Crystal & Symmetry & Case & observed & Functional & Result \\
\hline
CsKAs$_2$O$_6$ & No. 5 & - & - & r2SCAN & computed band gap E$_g$ 4.31 eV \\
La$_2$Ti$_4$O$_{11}$ & No. 12 & - & - & r2SCAN+U & D$_{calc}$ 5.08 g/cm³; energy relative to the most stable decomposition products 39 meV atom⁻¹ \\
Cs$_3$Mo$_2$Br$_3$Cl$_6$ & No. 160 & - & - & r2SCAN+U+rVV10 & magnetization M 0.00 μB per atom \\
Na3ScZrSe5 & Cm & gap: HSE06, wavelength: 589, thickness: 500 & - & an independent-particle absorption spectrum (r2SCAN, shifted to HSE06's gap) & computed absorption onset relative to the band gap 0.16 eV; spread in the absorption edge across light polarizations 0.55 eV; α at λ = 589 nm 2.25 per μm; maximum theoretical power conversion efficiency (PCE) of a solar absorber layer 500 nm thick 24.4 %; RI at 589 nm 2.99; Δn(589 nm) 0.374 \\
TlF & No. 141 & - & TlF (Pma2): volume 21.63 Å³/atom (diffraction) & r2SCAN & mean atomic volume 28.4 Å3/atom \\
C4H2S4 & P1 & - & - & HSE06+D3 & heat of formation 0.23 eV per atom \\
U$_3$AsN$_4$ & No. 123 & - & - & r2SCAN & computed band gap E$_g$ 0.00 eV \\
Ir$_2$CuBe$_3$ & No. 164 & ISPIN = 1 & - & r2SCAN & D$_{calc}$ 12.69 g/cm³; atomization energy per atom 5.43 eV per atom; DOS(E$_F$) 0.18 per eV per atom \\
Li$_4$Ga$_2$GeAs$_2$ & No. 119 & - & - & HSE06 & computed lowest direct bandgap 0.65 eV \\
CsRbTe2 & P-62m & - & - & r2SCAN & magnetization M 0.00 μB per atom \\
K$_2$NiOsO$_6$ & No. 225 & - & - & r2SCAN & computed lowest direct bandgap 1.31 eV \\
spinel AgIn$_5$S$_8$ & - & - & - & r2SCAN & mean atomic volume 23.0 Å3/atom \\
Mg$_2$Ag$_5$Ga$_3$ & No. 166 & - & - & PBE & magnetization M 0.00 μB per atom \\
KVMoCl$_6$ & No. 143 & - & - & r2SCAN+U+rVV10 & magnetization M 0.00 μB per atom \\
Y$_2$NiAuAl$_6$ & No. 99 & - & - & r2SCAN & mean atomic volume 18.6 Å3/atom \\
α-MgH2 & P42/mnm & - & - & HSE06 & computed lowest direct bandgap 5.79 eV \\
aragonite CaCO$_3$ & No. 62 & - & density 2.93 g/cm³ (aragonite, specific gravity); CaCO3 (R-3c): cohesive energy 2849.3 kJ/mol (298 K, standard enthalpy of atomisation) & r2SCAN & D$_{calc}$ 2.96 g/cm³; energy relative to the most stable decomposition products -223 meV atom⁻¹; atomization energy per atom 6.08 eV per atom \\
Ag$_4$SO$_4$ & No. 121 & - & - & r2SCAN & mean atomic volume 15.4 Å3/atom \\
zinc-blende MgS & - & - & MgS (cubic, Fm-3m): density 2.68 g/cm³ (298 K) & HSE06 & computed lowest direct bandgap 4.53 eV; D$_{calc}$ 2.06 g/cm³; energy relative to the most stable decomposition products 22 meV atom⁻¹ \\
CoHf$_2$N$_2$ & No. 139 & - & - & r2SCAN & site magnetic moment (max.) 1.02 μB; magnetic polarization J 0.16 T; abs((N_↑ − N_↓)/(N_↑ + N_↓)) at E$_F$ 80 %; energy gain of the FM state over the most stable alternative spin configuration 19 meV per magnetic atom \\
CrRuF$_7$ & No. 11 & - & - & r2SCAN+U & heat of formation -2.36 eV per atom \\
LaNi$_5$Ge$_3$ & No. 63 & - & - & r2SCAN & heat of formation -0.52 eV per atom \\
Rb$_3$NiF$_6$ & No. 87 & - & - & r2SCAN+U & magnetization M 0.30 μB per atom \\
Cs$_2$KP & No. 216 & - & - & r2SCAN & r2SCAN-calculated ε$_{inf}$ 6.39 \\